Computed values

Formula	Symmetry	System	Theory	Remark	Result	measured
ZrNbCN	P4/mmm	+3.6% biaxial strain in the (001) plane, other dimensions held	PET-OMat-S (machine-learned potential)	without LO-TO splitting	ω_max(Γ) 554 cm^-1	-
tetragonal PbTiO3	-	+3% uniaxial strain along [110]	GW (G0W0@LDA)	-	calculated band-gap energy 3.07 eV	-
VSiC2	P63mc	-2.25% uniaxial strain along [1-100]	MACE-MPA-0 (machine-learned potential)	-	strain energy 4.001 meV/atom; longitudinal stress in uniaxial tension (+) or compression (−) -4.984 GPa	-
chalcopyrite AgGaSe2	I-42d	-	PBE0@PBE	-	calculated Eg (direct) 1.904 eV	band gap 1.83 eV (chalcopyrite, 300 K)
Sn3SiO8	P3m1	-	PBE	doubtful	harmonic average of the effective mass of holes over crystal directions 3.095 m_e	-
BAl2N3	P63mc	-	SevenNet-l3i5 (machine-learned potential)	-	cell volume per atom 9.1 Å³/atom	-
GeSi2O6	C2	-	GW (G0W0@PBEsol)	-	calculated band-gap energy 7.80 eV	-
vacancy-ordered double perovskite Rb2ZrCl6	-	-	HSE06	-	calculated band-gap energy 4.96 eV	-
ReMn2Cu3Al6	C2/m	-	PBE	-	net magnetization 0.42 μB per atom	-
TiSi2O6	C222	-	HSE06	-	calculated Eg (direct) 6.057 eV	-
SrGd2Si2Se8	Cc	-	PBE+U	-	cell volume per atom 27.3 Å³/atom	-
YB4	P4/mbm	-	r2SCAN	-	DOS within ~0.4 eV of EF 0.105 states/eV per atom	-
Ba2SnTiO6	P4mm	started as Pm	SevenNet-0 (machine-learned potential)	-	relative energy E_rel (reference: P4mm structure) 0.00 meV/atom	-
AuSn3	Pm-3m	-	PBEsol	-	lowest optical phonon frequency at Γ (imaginary shown as negative) 40.86 cm^-1	-
K2Li8TaNbO10	P1	-	HSE06	-	calculated Eg (direct) 5.711 eV	-
LiInO2	P-6m2	-	LDA	-	calculated band-gap energy 0.70 eV	LiInO2 (tetragonal, I41/amd): band gap 4.0 eV (powder, UV-vis diffuse reflectance)
Sc5In2N7	R-3m	-	r2SCAN	-	harmonic average of the effective mass of holes over crystal directions 0.418 m_e	-
PbHg2ZnTe4	Pmm2	+1% biaxial strain in the (001) plane	PBEsol	-	cell volume per atom 35.2 Å³/atom	-
Zn3SSe2	I-4m2	-2% uniaxial strain along [001]	PBEsol	-	a-axis lattice constant 3.952 angstrom; lattice constant c 16.29 angstrom; density ρ 5.041 g/cm^3; mean nearest-neighbour (NN) spacing 2.384 angstrom; minimum distance from S to its nearest neighbors 2.343 angstrom; longest center-to-vertex distance in the S coordination polyhedron 2.343 angstrom	-
CdZn2Se3	P3m1	+1.5% uniaxial strain along [11-20], other dimensions held	PBE0@PBE	-	calculated Eg (direct) 2.361 eV	-
Cu3Ni3In2Sb2	Pmm2	-2.4% biaxial strain in the (001) plane	PBEsol	-	calculated band-gap energy 0.00 eV	-
Ta3WC4	C2/m	+1.5% biaxial strain in the (001) plane	PBE	-	a-axis lattice constant 10.58 angstrom; lattice parameter b 3.191 angstrom; lattice constant c 5.413 angstrom; density ρ 14.29 g/cm^3; mean nearest-neighbour (NN) spacing 2.214 angstrom; minimum distance from C to its nearest neighbors 2.208 angstrom	-
SrZrO3	Imma	-	PBEsol	-	relative energy E_rel (reference: Cmcm structure) -2.16 meV/atom	-
LiAgCoF4	P2	-	PBE+U	-	formation energy per atom -2.23 eV atom⁻¹	-